## Hg2Sn2STe3 (Pmmm)
MACE-MPA-0 (machine-learned potential) results
formation energy from the elements: -0.20 eV/atom

## In2 Pt2 Zn1 (P-3m1, No. 164), 8 GPa
HSE06 hybrid DFT results
cell volume per atom: 17.7 A^3/atom

## LaNi2Al2 (P4/nmm), on the lattice of LaPd2Al2
r2SCAN meta-GGA results
electronic density of states near the Fermi level (within about 0.2 eV): 0.826 states/eV per atom

## Fe2 Mg4 Rh8 Ta1 Zr1 (I4/mmm, No. 139)
DFT-LDA results
magnetic moment: 0.53 μB/atom

## Rh5Pt (P-62m), on the lattice of Pd5Pt
PET-OMat-S (machine-learned potential) results
arithmetic mean of the Voigt and Reuss shear moduli: 59.28 GPa
Hill Young's modulus EH: 158.0 GPa
elastic stiffness coefficient c11: 278.1 GPa
elastic stiffness coefficient c12: 83.67 GPa
elastic stiffness coefficient c13: 107.2 GPa
elastic stiffness coefficient c33: 266.3 GPa

## La1 Li2 S4 Y1 (I-4m2, No. 119)
GGA-PBEsol results
elastic stiffness coefficient c33: 55.14 GPa
elastic stiffness coefficient c44: 22.60 GPa
Hill-averaged Poisson ratio: 0.275
longitudinal sound speed in the polycrystalline material: 5.028 km/s
transverse sound velocity vt of the polycrystalline aggregate: 2.800 km/s
θD from elastic constants: 333.8 K

## Fe1 In1 N1 V2 (P4/mmm, No. 123)
AM05 results
cell volume per atom: 12.2 A^3/atom

## Ag2Cu2CrTe4 (C2/m)
PET-OMat-S (machine-learned potential) results
formation energy from the elements: -0.04 eV/atom

## C10H10Br6IN2P (C2/m, No. 12)
r2SCAN+D3(BJ) results
remark: without LO-TO splitting
highest-frequency Γ mode without LO–TO splitting: 3209 cm^-1

## cubic SrTiO3 (Pm-3m), -2.4% biaxial strain in the (111) plane
rigid-ion Morse (force field) results
cell volume per atom: 11.6 A^3/atom
experiment: unstrained SrTiO3 (Pm-3m): volume = 11.85 Å³/atom (diffraction)

## Hf2Ni2AlAs (I-42d), -1% uniaxial strain along [001]
HSE06 hybrid DFT results
remark: doubtful
effective mass of electrons: 0.48 m0

## Mg3AsCl3 (Pm)
r2SCAN meta-GGA results
mean bond length between the Mg site and its 4 nearest neighbours: 2.483 angstrom

## URh2Ge2 (I4/mmm), +0.8% uniaxial strain along [100]
DFT-LDA results
magnetic moment: 0.00 μB/atom

## Fe3 Ni8 Ru1 (C2/m, No. 12)
DFT-LDA results
magnetic moment: 1.05 μB/atom

## spinel Si3N4, +1.6% uniaxial strain parallel to [110]
r2SCAN meta-GGA results
cell volume per atom: 8.3 A^3/atom
experiment: unstrained Si3N4 (P63/m): volume = 10.40 Å³/atom (295 K, diffraction)

## Bi4 Li1 Nb3 O14 (C2/c, No. 15), shear strain of +3% between the [001] and [010] directions
PET-MAD-S 1.6 (machine-learned potential) results
E(ε) − E(0): 1.973 meV/atom
shear stress σs: 1.540 GPa